Within r2SCAN+rVV10, the (10-11) surface of Ni2AgSn4 (R-3m) (10.9 Å film) is found to have a near-Fermi-level density of states (DOS, window half-width ≈ 0.2 eV) of 0.391 states/eV per atom.
Within revTPSS, NiAgRuCu2Al5 (Cm) (remark: doubtful: it includes the strain energy of another functional's geometry) is found to have an alloy formation enthalpy from the Cm parent compounds NiAg₂Cu₂Al₅ and NiRu₂Cu₂Al₅ of -11.63 meV atom⁻¹.
Within GGA-PBEsol, a (001)-cut slab of Sn₂Sr₅ (thickness ≈ 8 Å, In substituted for the outermost Sn) is found to have an average nearest-neighbor distance of 3.303 Å, a height difference Δz between the highest and lowest atoms of 6.971 Å and a distance from a substituent to the closest unsubstituted atom of the slab of 3.207 Å.
A neutral nickel vacancy defect (next to 4 Cu and 8 Ni) in tetragonal Cu₄Ni₃ (No. 139) (in the copper-rich limit, using a cell of 35 atoms) was studied in SevenNet-l3i5 (machine-learned potential), where its defect formation energy equals 1.18 eV.
Within GGA-PBEsol, orthorhombic Cu₂Ga₂Y (No. 69) is found to have a unit-cell parameter a of 5.798 Å, a lattice constant b of 5.824 Å, a unit-cell edge length c of 9.818 Å, a crystallographic density Dx of 7.121 g/cm3, an average nearest-neighbor distance of 2.547 Å and a mean nearest-neighbour (NN) distance of gallium for a coordination number of 5 of 2.406 Å.
Within GGA-PBEsol, monoclinic AsS₅Sc₆ (No. 12) is found to have a lowest optical phonon frequency at Γ (imaginary shown as negative) of 117.0 cm^-1.
A neutral oxygen vacancy defect (site 2 of 3) in orthorhombic Ca₃O₄Zn (No. 31) (32-atom cell, μi = μi(pure element)) was studied in r2SCAN-L (remark: doubtful: it includes the strain energy of another functional's geometry), where its defect formation energy equals 5.28 eV.
Within HSE, the (100) monoclinic O₅Ru₂ surface (No. 12) (7.7 Å thick) is found to have a near-Fermi-level density of states (DOS, window half-width ≈ 0.2 eV) of 0.356 states/eV per atom.
Experimentally, bulk Ni (Fm-3m) has a band gap of 0 eV (a metal, no gap). Within PBEsol+SOC, the (101̄1) hcp nickel surface (No. 194) (3.7 Å thick) is found to have a computed Eg of 0.00 eV.
Within WC, a neutral Al vacancy (4-fold site) in Sr2Pt4CuAl3 (P-4m2) (30-atom cell, from the pure elements) (remark: doubtful: it includes the strain energy of another functional's geometry) is found to have a defect formation energy of 2.33 eV.
Within r²SCAN, the (11-20) surface of CsO3Cl (R3m) (12.7 Å film) is found to have an electron affinity (EA) of 0.79 eV.
A neutral platinum-on-magnesium antisite defect in tetragonal MgPt₂ (No. 141) (supercell of 24 atoms) was studied in r²SCAN, where its near-Fermi-level density of states (DOS, window half-width ≈ 0.4 eV) equals 0.516 states/eV per atom.
Within HISS+SOC, monoclinic AgAsPbS₃ (No. 14) is found to have a computed Eg of 2.09 eV.
The (100) surface of Ir2Zn2B (P4/mbm) (11.3 Å film) was studied in LDA (remark: doubtful: it includes the strain energy of another functional's geometry), where its γ_surf equals 3.19 J/m².
Ga substituting for Ge in Ni2Ge (P63/mmc) (1 in 12) was studied in PBEsol+DMFT, where its maximum dynamically screened moment of a d shell in the paramagnetic state equals 0.087 μ_B and its instantaneous d-shell moment (maximum over sites) equals 0.999 μ_B.
the (101̄0) rhombohedral Au₆SiSr surface (No. 166) (3.9 Å thick) was studied in GGA-PBEsol, where its near-Fermi-level density of states (DOS, window half-width ≈ 0.2 eV) equals 0.267 states/eV per atom.
Within N12, rhombohedral CCr₂Zn (No. 166) is found to have a computed Eg of 0.00 eV.
monoclinic ordered In₀.₅Ga₀.₅Se₀.₇₅Te₀.₂₅ (No. 6) was studied in HSE06+D3(BJ), where its formation enthalpy equals -0.54 eV atom⁻¹.
Fe6MnCo2 (R-3) was studied in MEAM (force field), where its Hill-averaged shear modulus GH equals 77.46 GPa, its Hill-averaged Young's modulus equals 203.4 GPa, its max. Γ phonon freq. (computed cell) equals 292.4 cm^-1, its alloy formation enthalpy from the P3̄m1 parent compounds Fe₂Co and Fe₂Mn equals -21.75 meV atom⁻¹, its polycrystalline Poisson's ratio ν (Hill average) equals 0.313 and its aggregate compressional wave velocity VP equals 5.942 km s⁻¹.
Measurements on undoped Ag2In2Se6Si (Cc) find a band gap of 1.76 eV (100 K, optical absorption edge). A substitutional gallium impurity at the indium site (site 1 of 2) in monoclinic Ag₂In₂Se₆Si (No. 9) (1 in every 8 substituted) was studied in HSE, where its computed widest band gap in the vicinity of the Fermi level equals 1.481 eV and its computed gap between the highest occupied and lowest unoccupied levels equals 1.481 eV.
Within HSE, Ba2LaAu (P4mm) is found to have a near-Fermi-level density of states (DOS, window half-width ≈ 0.2 eV) of 1.121 states/eV per atom and an average vF of 3.181 10⁵ m/s.
Within rev-vdW-DF2, a neutral rhodium-on-aluminum antisite defect (next to 8 Rh) in tetragonal Al₄PtRh₃ (No. 123) (32-atom cell, μi = μi(pure element)) (remark: doubtful: it includes the strain energy of another functional's geometry) is found to have a defect formation energy of 2.85 eV.
Within r2SCAN+D3(BJ), a nanosheet of monoclinic Ga₅InSe₅Te (No. 8) (1 layer thick) (remark: doubtful) is found to have an IP of 5.88 eV.
Within GGA-PBEsol, a neutral native platinum interstitial in rhombohedral Ca₄Pt₃ (No. 166) (supercell of 28 atoms) is found to have a near-Fermi-level density of states (DOS, window half-width ≈ 0.4 eV) of 0.316 states/eV per atom.
A substitutional aluminum impurity at the indium site in tetragonal Ba₄In₂Zn (No. 139) (1 in every 8 substituted) was studied in HSE, where its substitution energy E_sub equals 0.81 eV.
Within AM05, trigonal HfIr₉Nb₂ (No. 164) is found to have a near-Fermi-level density of states (DOS, window half-width ≈ 0.4 eV) of 0.488 states/eV per atom and an alloy formation enthalpy from the Pm3̄m parent compounds NbIr₃ and HfIr₃ of -14.04 meV atom⁻¹.
the (110) monoclinic Co₄MnPd surface (No. 10) (4.4 Å thick) was studied in GGA-PBEsol, where its average nearest-neighbor distance equals 2.403 Å, its z_max − z_min of the slab's atomic positions equals 2.978 Å and its minimum interatomic distance equals 2.338 Å.
Within HSE, the (110) orthorhombic CGeSi₂ surface (No. 42) (9.7 Å thick) is found to have an IP of 5.11 eV.
Within GGA-PBEsol, monoclinic Hf₂OZr (No. 5) is found to have a formation enthalpy of -1.47 eV atom⁻¹.
In substituting for Ga (site 1 of 2) in Mg2Ga (P31c) (1 in 18) was studied in GGA-PBEsol (remark: doubtful: the cells may differ in a second way, such as a distortion that only some of them made, so their differences needn't come from the stated change), where its unit-cell parameter a equals 7.811 Å, its unit-cell edge length c equals 6.754 Å and its volumetric strain based on volume per atom equals 0.947 %.
K substituting for Y in fergusonite YNbO4 (C2/c) (1 in 4) was studied in GGA-PBEsol, where its substitution energy E_sub equals 9.94 eV.
A neutral strontium vacancy defect in tetragonal CuGaNSr (No. 129) (32-atom cell, μi = μi(pure element)) was studied in r²SCAN, where its defect formation energy equals 4.38 eV.